How well do first-principles methods describe Li2ZnGeSe4 (Pc)?

Density: calculated: r2SCAN 4.14 g/cm³; HSEsol 4.25 g/cm³; PBEsol 4.216 g/cm³; r2SCAN+rVV10 4.21 g/cm³ | lab: 4.193 g/cm³ (monoclinic, calculated from X-ray cell)
Band gap: calculated: r2SCAN50 5.21 eV; HSEsol 2.86 eV; an optimally tuned hybrid with spin-orbit coupling 3.39 eV; vdW-DF3-opt2 1.83 eV; HSE06 2.86 eV; r2SCAN 2.30 eV; TASK 2.90 eV; optB88-vdW 1.65 eV; r2SCAN+rVV10 2.27 eV; PBEsol 1.81 eV | lab: 1.86 eV (monoclinic); 2.5 eV (monoclinic, approximate value)
Volume: calculated: r2SCAN 23.45 Å³/atom; HSEsol 22.85 Å³/atom; PBEsol 23.03 Å³/atom; PET-MAD-S 1.6 (machine-learned potential) 23.51 Å³/atom; optB88-vdW 23.9 Å³/atom; r2SCAN+rVV10 23.05 Å³/atom | lab: 23.15 Å³/atom (296 K, diffraction)